DFT results

crystal; space group; system; functional; result; experiment
AlN; -; -0.5% uniaxial deformation along [0001]; PBEsol; "lowest optical phonon at the zone centre (negative if imaginary) 236.9 cm⁻¹; mean electronic relative permittivity 4.557"; unstrained AlN (P63mc): electronic permittivity 4.6
α-quartz-type GaAsO4; P3121; -2.4% uniaxial strain along [11-20]; PBEsol; "lattice constant a 5.012 Å; lattice constant c 11.53 Å; density 4.217 g/cm³; mean distance to the nearest neighbour 1.728 Å; shortest distance from Ga to its first shell of neighbours 1.833 Å; longest distance from Ga to its first shell of neighbours 1.845 Å"; "unstrained GaAsO4 (P3121): a = 4.997, c = 11.386 Å (experimental value quoted from Cambon et al.); unstrained GaAsO4 (hexagonal, P3121): density 4.2 g/cm³ (calculated from X-ray cell)"